DFT results

Q: What does PBE0@PBE give for the alpha-lead fluoride(010) surface (film thickness 9.6 Å)?
A: The electron affinity (EA) is 1.25 eV.

Task: estimate the r2SCAN meta-GGA result for the (110) surface of fcc Ir (space group Fm-3m) (16.3 Å film).
Answer: work function φ 4.95 eV
Measurements on the (110) surface of Ir (Fm-3m) find a work function of 5.42 eV (single crystal, (110) face, recommended value from a review of measurements).

Task: estimate the PET-OMat-S (machine-learned potential) result for ordered Cd₀.₅Zn₀.₅Se₀.₇₅S₀.₂₅ (space group Fmm2).
Answer: isotropic aggregate VS 2.057 km s⁻¹ and Debye temperature from elastic constants 232.4 K

Task: estimate the r2SCAN+D3(BJ) result for an ultrathin sheet of 4H-tin disulfide (4 layers thick).
Answer: calculated band-gap energy 1.56 eV
Experimentally, bulk SnS2 (4-layer polytype, P63mc) has a band gap of 2.22 eV (optical absorption).

Task: estimate the LAK result for an ultrathin sheet of Mo₂WTe₆.
Answer: electron affinity (EA) 3.46 eV

Q: What does r2SCAN meta-GGA give for the rock salt strontium sulfide(001) surface (film thickness 17.9 Å)?
A: The VBM depth below vacuum is 4.75 eV.

Q: What does DFT (PBE) give for the GaAlO₃(0001) surface (space group R3̄) (film thickness 4.5 Å)?
A: The average nearest-neighbor distance ⟨dNN⟩ is 1.826 Å, the film thickness (nucleus to nucleus) is 2.799 Å and the shortest nearest-neighbor distance is 1.803 Å.

Q: What does DFT (PBEsol) give for the neutral Si vacancy (V_Si) (site 5 of 7) in Sn₄GeSi₇ (space group Pm) (24-site supercell, all Δμ = 0 relative to the elemental phases)?
A: The defect formation energy is 1.64 eV.